Calculated properties

Ge<sub>2</sub>HfN<sub>8</sub>Si<sub>3</sub> (space group #8), +2.4% uniaxial strain along [001] | GGA-PBEsol | strain energy E<sub>s</sub>: 6.396 meV/atom | σ (uniaxial, tension positive): 8.717 GPa
A15 GaMo<sub>3</sub>, +2.4% biaxial strain in the (110) plane | GGA-PBEsol | calculated band-gap energy: 0.00 eV [observed: unstrained GaMo3 (Pm-3n): band gap 0 eV (a metal, no gap)]
cubic perovskite strontium hafnate | GGA-PBEsol | formation energy per atom: -3.47 eV per atom [observed: SrHfO3 (Pnma): formation enthalpy -1784 kJ/mol (298 K, Kubaschewski's thermochemical tables)]
BaO<sub>6</sub>PbV<sub>2</sub> (space group #187), on the lattice of BaCaV2O6 | DFT-LDA (remark: doubtful: the gap is so narrow that the bands may be crossed or inverted) | calculated smallest valence-to-conduction band gap at the same k-point: 0.074 eV